At the r2SCAN level, CsAcRu2O7 [P4/mmm] shows a volume of 15.0 Å³/atom. According to r2SCAN+rVV10, Cs4K2Ni2O7 [P-1] has a volume of 20.6 Å³/atom. According to PBE, NaCoS2 [I-42d] has a volume of 19.8 Å³/atom. According to r2SCAN, Ho2MgO4 [C2/m] has a volume of 13.5 Å³/atom. According to r2SCAN, TmRu3B2 [P6/mmm] has a volume of 12.9 Å³/atom. Measurements on it find a volume of 12.97 Å³/atom (diffraction). At the r2SCANh level, RuCd2H6 [Fm-3m] shows a volume of 9.0 Å³/atom. At the r2SCAN+D4 level, C3S2Cl4 [Cmcm] shows a volume of 22.6 Å³/atom. According to r2SCAN, ThCo11 [I4_1/amd] has a volume of 12.5 Å³/atom.